{"compound": "triclinic H4Si4B2O9", "space_group": "P1", "method": "GGA-PBE", "formation energy [eV/atom]": -1.92}
{"compound": "Ce2ThN", "space_group": "P4/nmm", "method": "r²SCAN", "formation energy [eV/atom]": -0.79}
{"compound": "CuTe", "space_group": "Pmmn", "system": "no spin", "method": "GGA-PBE", "formation energy [eV/atom]": -0.07, "measured": "CuTe (Pmmn): formation enthalpy -23.5 kJ/mol, or -0.122 eV per atom (give or take 0.016, at 298 K, from the electromotive force of cells)"}
{"compound": "cubic MnPtF6", "space_group": "Fm-3m", "method": "r²SCAN+U", "formation energy [eV/atom]": -2.10}
{"compound": "orthorhombic LiAgS", "space_group": "Cmme", "method": "r²SCAN", "formation energy [eV/atom]": -0.83}
{"compound": "trigonal MgSb2O6", "space_group": "P-31m", "method": "r²SCAN+U", "formation energy [eV/atom]": -1.98, "measured": "MgSb2O6 (P42/mnm): formation enthalpy -1733 kJ/mol (at 298 K, from the Gibbs energy and entropy)"}
{"compound": "RaSr2SeBr4", "space_group": "I4/mcm", "method": "r²SCAN+rVV10", "formation energy [eV/atom]": -2.39}
{"compound": "hexagonal Cs2ThO3", "space_group": "P6_3/mcm", "method": "r²SCAN", "formation energy [eV/atom]": -2.58}
{"compound": "triclinic Lu3Hf4Nb3O20", "space_group": "P-1", "method": "r²SCANh", "formation energy [eV/atom]": -3.59}
{"compound": "monoclinic Na2LiAlH6", "space_group": "P2_1/c", "method": "GGA-PBEsol", "formation energy [eV/atom]": -0.25}
{"compound": "trigonal ReMn5H3", "space_group": "P31m", "method": "GGA-PBE", "formation energy [eV/atom]": -0.01}
{"compound": "tetragonal LaRhGe", "space_group": "P4/nmm", "method": "GGA-PBE", "formation energy [eV/atom]": -0.86}
{"compound": "hexagonal Re2RuC", "space_group": "P-6m2", "method": "r²SCAN", "formation energy [eV/atom]": -0.03}
{"compound": "Co3Pt", "space_group": "Pm-3m", "method": "r²SCAN", "formation energy [eV/atom]": -0.08}
{"compound": "chalcopyrite-type CuPN2", "method": "GGA-PBE", "formation energy [eV/atom]": -0.10}
{"compound": "tetragonal Zr4Ru5Rh2As6", "space_group": "I-4m2", "method": "GGA-PBE", "formation energy [eV/atom]": -0.71}
{"compound": "monoclinic Cs2CoO3", "space_group": "C2/m", "method": "r²SCAN+U", "formation energy [eV/atom]": -1.33}
{"compound": "MnCoB4", "space_group": "Pbam", "method": "r²SCAN", "formation energy [eV/atom]": -0.14}
{"compound": "orthorhombic Rb2NaVO4", "space_group": "Cmc2_1", "method": "r²SCAN", "formation energy [eV/atom]": -2.33}
{"compound": "tetragonal Cs2MgH4", "space_group": "I4/mmm", "method": "GGA-PBE", "formation energy [eV/atom]": -0.23}
{"compound": "Cs3Pb2F11", "space_group": "I4/mmm", "method": "GGA-PBEsol", "formation energy [eV/atom]": -2.35}
{"compound": "LiSrTaO4", "space_group": "P4/nmm", "method": "r²SCAN", "formation energy [eV/atom]": -3.04}
{"compound": "monoclinic K2FeO3", "space_group": "P2_1/c", "method": "r²SCAN+U", "formation energy [eV/atom]": -1.61}
{"compound": "tetragonal Yb3Ga4Al5", "space_group": "P4/mmm", "method": "r²SCAN", "formation energy [eV/atom]": -0.43}